Simulation summary

compound, symmetry, case, theory, remark, result, experiment
beta-La2WO6, P212121, -, r2SCAN, -, heat of formation -3.27 eV per atom, La2WO6 (phase not stated): formation enthalpy = -2807 kJ/mol
Y15NiGe16O56, Cm, -, r2SCAN, -, mass density 5.91 g/cm³, -
(010)-oriented KSbSe2 surface, P-1, -, r2SCAN, -, E_ads of CO (r2SCAN) -0.15 eV, -
Ca5Si2N6, C2/m, -, r2SCAN+rVV10, -, heat of formation -1.40 eV per atom, -
beta-VTeO4, P21/c, -, HSE06, -, heat of formation -1.80 eV per atom, -
Ga2SnTe, I-42d, "temperature: 300, doping: 20", a constant relaxation time in r2SCAN with spin-orbit coupling, -, "CRTA Seebeck coefficient α at an n-type carrier density of 10²⁰ cm⁻³ and 300 K -86 μV K⁻¹; p-type Seebeck coefficient S (CRTA, p = 10²⁰ cm⁻³, T = 300 K) 81 μV K⁻¹", -
orthorhombic distrontium silicide, -, -, a fit to the RPA's screening (on r2SCAN's bands), -, screening wave vector 1.13 Å⁻¹, -
(20-21)-oriented Er2PdSi3 surface, P6/mmm, -, r2SCAN, -, work function φ 3.88 eV, -
(331)-oriented VFeSb surface, F-43m, -, r2SCAN, -, E_surf 1.59 J m-2, -
Ni2P2O7 (nickel pyrophosphate), C2/m, -, r2SCAN+U, -, volume 10.5 Å³ per atom, Ni2P2O7 (P21/c): volume = 10.71 Å³/atom (diffraction)
HgAlSbTe, R3m, -, r2SCAN+rVV10, -, volume 31.6 Å³ per atom, -
SrGa2Te2Se2, Cccm, -, HSE06, -, calculated lowest direct bandgap 2.11 eV; calculated band gap including spin-orbit coupling 1.66 eV, -
B1 strontium telluride, -, -, HSE06, -, calculated electronic band gap 2.45 eV, smallest direct gap = 3.6 eV (optical spectroscopy)
Sr2TeF2, I4/mmm, -, an estimate of Ce³⁺'s light (r2SCAN+U ΔSCF and a learned potential's force constants), -, estimated Stokes shift of the Ce³⁺ emission 0.17 eV; estimated spectral width of each of the two luminescence bands of trivalent cerium at 300 K 160 meV, -
(100)-oriented VNi4Ge surface, C2/m, -, r2SCAN, -, E_surf 1.90 J m-2, -
Ag16In8Al8Se31S, P1, -, HSEsol, -, net spin moment 0.00 μB per atom, -
CaCr4C4, I4/m, -, r2SCAN, -, volume 10.8 Å³ per atom, -
(001)-oriented ScNbSi surface, P4/nmm, -, r2SCAN, -, work function φ 2.71 eV, -
matlockite-type neodymium oxychloride, -, -, r2SCAN+rVV10, 4f moments left out, net spin moment 0.00 μB per atom, -
(103)-oriented Zr4PdCd surface, P4/mmm, -, r2SCAN, -, work function φ 3.99 eV, -
BaGaN, C2/m, -, r2SCAN+rVV10, -, maximum magnetic moment on an individual atom 0.16 μ_B; saturation magnetic polarisation Js 0.00 T; Fermi-level spin polarization magnitude 0.00 %; min(E_non-FM) − EFM -21 meV per magnetic atom, -
BiInTeO6, P321, -, r2SCAN, -, compression modulus 139 GPa, -
μ-Nb7Fe6, -, -, r2SCAN+rVV10, -, compression modulus 184 GPa, -
(114)-oriented Ga16Ge7CS8 surface, I-4, -, r2SCAN, -, E_surf 0.73 J m-2, -
(102)-oriented Ga4GeSb2Te surface, I-42m, -, r2SCAN, -, E_surf 0.59 J m-2, -
defect stannite ZnGa2Se4, I-42m, (101) surface, r2SCAN, -, E_surf 0.51 J m-2, -
Sr3Nb2O7, I4/mmm, -, r2SCAN, -, mass density 5.55 g/cm³; formation energy with respect to competing phases 12 meV atom⁻¹; atomization energy per atom 6.23 eV per atom; D(EF) 0.21 per eV per atom, -
Ho2O2Te (holmium oxytelluride), I4/mmm, -, HSE06+D3, 4f moments left out, net spin moment 0.00 μB per atom, -
Ta2Te, P4/nmm, -, optB86b-vdW, -, heat of formation -0.21 eV per atom, -
zinc-blende aluminum arsenide, -, -, "the study of doping limits (r2SCAN+rVV10, against HSE06's band edges)", -, n-type Fermi-level pinning position below the conduction band edge -0.56 eV; VBM-referenced Fermi energy at the hole-doping limit -0.34 eV; lesser of the p-type doping limit above EV and the n-type doping limit below EC -0.56 eV, -
Sr2Rh3Zn, R-3m, -, r2SCAN+rVV10, -, compression modulus 104 GPa, -
Be2GeSiN4, I-4, -, HSE06, -, calculated lowest direct bandgap 4.83 eV, -